Computed values

spinel Co₃S₄
functional: r2SCAN
remark: without LO-TO splitting
top zone-centre optical mode: 392 cm⁻¹
measured: Co3S4 (cubic thiospinel, Fd-3m): highest zone-centre phonon 389 cm⁻¹ (film, Raman spectroscopy)

pyrochroite Mn(OH)₂ (space group P3̄m1)
functional: r2SCAN+U+rVV10
remark: without LO-TO splitting
top zone-centre optical mode: 3759 cm⁻¹
measured: highest zone-centre phonon 3625 cm⁻¹ (powder, 295 K, infrared absorption)